Sr8Mg (I4/mmm, No. 139); r2SCAN; volume: 51.8 Å³/atom
TaFe4Al3 (P4/mmm, No. 123); r2SCAN; volume: 12.9 Å³/atom
K3ScCl6 (R-3); r2SCAN+rVV10; volume: 31.1 Å³/atom
Ca2AgZn3 (Fmmm); r2SCAN; volume: 22.1 Å³/atom
NP-LaPdSn; r2SCAN; volume: 24.6 Å³/atom
NaBiP2S6 (P1); r2SCAN; volume: 22.8 Å³/atom
TiTaPt2 (Cmmm, No. 65); r2SCAN; volume: 15.8 Å³/atom
BaAl3 (Pmma, No. 51); r2SCAN; volume: 25.6 Å³/atom
Sc2Ti2Ge2C (I4/mmm); r2SCAN; volume: 17.0 Å³/atom
Ta2Mn3Sn (P63/mmc); r2SCAN; volume: 15.8 Å³/atom
cadmium sulfite-II; r2SCAN; volume: 14.9 Å³/atom
La5GaAl2 (I4/mcm); r2SCAN; volume: 30.1 Å³/atom
Ba2MnO3F (P4/nmm); r2SCAN+U; volume: 15.8 Å³/atom
Sc2Ti2BiSb (I4mm); r2SCAN; volume: 21.9 Å³/atom
MnCoIrSi (F-43m); r2SCAN; volume: 12.4 Å³/atom
SrLa2Ru (R3m, No. 160); r2SCAN; volume: 38.1 Å³/atom
C18H15FO (Pc, No. 7); r2SCAN+rVV10; volume: 9.1 Å³/atom
Dy5Mg24 (I-43m, No. 217); r2SCAN; volume: 24.4 Å³/atom
RbHg5Br11 (C2/m, No. 12); r2SCAN+rVV10; volume: 31.6 Å³/atom
Ni4Ir3Zn (C2/m, No. 12); r2SCAN; volume: 12.4 Å³/atom
Nd12Re5C15 (P-62m, No. 189); r2SCAN; volume: 17.5 Å³/atom
Rb2BaPa2O7 (I4/mmm, No. 139); r2SCAN; volume: 18.7 Å³/atom
RaCoTeO6 (C2, No. 5); r2SCAN+U; volume: 14.9 Å³/atom
CaPb(CO3)2 (R-3, No. 148); r2SCAN; volume: 13.4 Å³/atom
NaAgMnCl6 (C2, No. 5); r2SCAN+U+rVV10; volume: 23.7 Å³/atom
6H-Ba3DyRu2O9; r2SCAN; volume: 14.6 Å³/atom [experimental value: volume 14.48 Å³/atom (diffraction)]
Ba2OIF (Cmme, No. 67); r2SCAN+rVV10; volume: 27.9 Å³/atom
La2RhAu3Al4 (P-4m2, No. 115); r2SCAN; volume: 20.3 Å³/atom
Sc3NS2 (Immm, No. 71); r2SCAN; volume: 15.6 Å³/atom
LaAuAl5 (P4/mmm, No. 123); r2SCAN; volume: 20.1 Å³/atom
hydrogen sulfide (I41/acd, No. 142); r2SCAN+rVV10; volume: 15.7 Å³/atom [experimental value: H2S (P42): volume 15.50 Å³/atom (diffraction)]
C12H14N2O2S2 (P-1, No. 2); r2SCAN+rVV10; volume: 9.7 Å³/atom [experimental value: volume 10.42 Å³/atom (120 K, diffraction)]